At the GGA-PBEsol level, orthorhombic YSc6InN8 in Cmmm, no. 65 shows a theoretical band gap of 0.40 eV. According to PET-OMat-S (machine-learned potential), Cr3MnGaSn in P4mm has a bulk modulus of 151 GPa. At the MACE-MPA-0 (machine-learned potential) level, orthorhombic BGaAlP3 in Imm2, no. 44 shows a volume of 17.5 Å³ per atom. According to rev-vdW-DF2, trigonal Hf2ZrS3Se3 in P3m1, no. 156 (+0.75% biaxial strain in the (0001) plane) has an energy relative to the unstrained cell of 1.125 meV/atom and a mean in-plane stress, positive in tension of 1.096 GPa. Measurements on unstrained Co3O4 (Fd-3m) find a volume of 9.43 Å³/atom (296 K, diffraction). According to PET-OMat-S (machine-learned potential), cubic Co3O4 in Fd-3m, no. 227 (+1.6% biaxial strain in the (111) plane) has a volume of 9.8 Å³ per atom. At the SCAN level, tetragonal NiHgSn4 in P4/mmm, no. 123 (at 6 GPa) shows a density of states within about 0.2 eV of the Fermi level of 0.511 states/eV per atom. At the PET-OMat-S (machine-learned potential) level, trigonal YScInN3 in P3m1, no. 156 (+1.2% shear strain between [11-20] and [0001]) (remark: without LO-TO splitting) shows a highest zone-center phonon frequency of 575 cm⁻¹. At the GGA-PBEsol level, hexagonal LaPd2Ga3 in P6/mmm, no. 191 (remark: without LO-TO splitting) shows a highest zone-center phonon frequency of 246 cm⁻¹. At the GGA-PBE level, trigonal FeCoSi in P-3m1, no. 164 (+2.4% biaxial strain in the (0001) plane) shows a net magnetic moment of 0.98 μB per atom. At the r²SCAN level, trigonal NbMoN2 in P-3m1, no. 164 (-2% biaxial strain in the (0001) plane) shows a lattice constant a of 2.830 Å, a lattice constant c of 5.814 Å, a density of 8.928 g/cm³, a mean distance to the nearest neighbour of 2.177 Å, a shortest distance from N to its first shell of neighbours of 2.168 Å and a longest distance from N to its first shell of neighbours of 2.207 Å. At the r²SCAN level, Ni3Sn2Bi2 in C2/m (-3% biaxial strain in the (010) plane, other dimensions held) shows a density of states within about 0.2 eV of the Fermi level of 0.385 states/eV per atom, an energy relative to the unstrained cell of 24.70 meV/atom and a mean in-plane stress, positive in tension of -7.533 GPa. At the optB86b-vdW level, Ta3Nb2VN6 in P3 (-1.2% biaxial strain in the (0001) plane) shows a density of states within about 0.4 eV of the Fermi level of 0.155 states/eV per atom. At the GGA-PBE level, cubic ScTlGe in F-43m, no. 216 shows a density of 6.794 g/cm³, a mean distance to the nearest neighbour of 2.946 Å, a lattice constant a of 6.802 Å and a mean distance from the Tl site to its 8 nearest neighbours of 2.946 Å. At the r2SCAN+D3(BJ) level, cubic perovskite CsCaF3 in Pm-3m, no. 221 shows a mean electron effective mass of 0.45 electron masses. At the GGA-PBEsol level, trigonal In6AsSb5 in P3m1, no. 156 (+1% biaxial strain in the (0001) plane) shows an energy relative to the unstrained cell of 1.869 meV/atom and a mean in-plane stress, positive in tension of 0.852 GPa. At the GGA-PBEsol level, rhombohedral ZnAuAlO4 in R3m, no. 160 (at 8 GPa) shows a density of states within about 0.2 eV of the Fermi level of 0.310 states/eV per atom. Experiment gives AlSb (F-43m) a shear modulus of 31.9 GPa, a Young's modulus of 83 GPa (polycrystal, 298 K), a C11 of 89.39 GPa (sphalerite, 300 K, ultrasonic wave propagation), a C12 of 43.41 GPa (zinc blende, 300 K) and a C44 of 40.8 GPa (cubic). According to GGA-PBE, AlSb in F-43m has a shear modulus (Hill average) of 29.12 GPa, a Young's modulus (Hill average) of 72.99 GPa, an elastic constant C11 of 76.62 GPa, an elastic constant C12 of 35.68 GPa and an elastic constant C44 of 36.87 GPa. At the PET-OMat-S (machine-learned potential) level, orthorhombic ZrNbHf2Si4 in Pmmm, no. 47 shows a volume of 17.4 Å³ per atom. According to PET-OMAD-S (machine-learned potential), Ru3Pt in Imm2 (+2.25% biaxial strain in the (001) plane) has an energy relative to the unstrained cell of 24.74 meV/atom and a mean in-plane stress, positive in tension of 12.34 GPa. According to r²SCAN, RuV2WO10 in Pmn21 (+1% biaxial strain in the (001) plane) has a longest distance from Ru to its first shell of neighbours of 1.836 Å and a strain normal to the (001) plane of -1.233 %. According to optB88-vdW, TaMoS3Se in P-3m1 (remark: doubtful: it includes the strain energy of another functional's geometry) has a formation energy of -1.02 eV per atom. In the lab, unstrained LiCl (NaCl structure, Fm-3m) shows a band gap of 9.4 eV. At the PBE+D2 level, rock-salt LiCl in Fm-3m, no. 225 (+2.4% biaxial strain in the (110) plane, other dimensions held) shows a theoretical band gap of 6.22 eV. At the GGA-PBEsol level, CaCu5-type LaNi5 in P6/mmm, no. 191 shows a density of states within about 0.2 eV of the Fermi level of 1.012 states/eV per atom, a spin polarisation near the Fermi level of -25.19 % and a largest spin moment on one atom of 0.306 μB. At the GGA-PBE level, rhombohedral TiCrC in R3m, no. 160 (on the lattice of TiMoC) shows a theoretical band gap of 0.00 eV. At the GGA-PBEsol level, monoclinic Cu2CdSnO4 in C2/m, no. 12 (+1% biaxial strain in the (001) plane) shows an energy relative to the unstrained cell of 1.767 meV/atom and a mean in-plane stress, positive in tension of 2.170 GPa. According to HSE06@PBE, a sheet of BeAl2S4 has an electron affinity of 2.99 eV. At the GGA-PBE level, monoclinic Hf2TiVO8 in C2/m, no. 12 (-1.6% biaxial strain in the (001) plane) shows a theoretical band gap of 0.00 eV. According to r²SCAN, trigonal ZrW5N6 in P-31m, no. 162 has a formation energy of -0.47 eV per atom. Measurements on TlInTe2 (I4/mcm) find a volume of 32.38 Å³/atom (diffraction). According to GGA-PBEsol, TlSe-type TlInTe2 has a volume of 31.2 Å³ per atom. According to PBEsol0, Cd2HgZnSe4 in Cm has a theoretical band gap of 1.24 eV. At the GGA-PBE level, hexagonal LaAgZn in P-6m2, no. 187 (+1% uniaxial strain along [11-20]) shows a lattice constant c of 3.663 Å, a density of 7.211 g/cm³, a mean distance to the nearest neighbour of 2.918 Å, a shortest distance from La to its first shell of neighbours of 3.285 Å, a longest distance from La to its first shell of neighbours of 3.663 Å and a mean transverse strain of -0.421 %. At the r²SCAN level, monoclinic SnSi5Ge6 in Pm, no. 6 (+0.8% uniaxial strain along [100]) shows a volume of 22.5 Å³ per atom.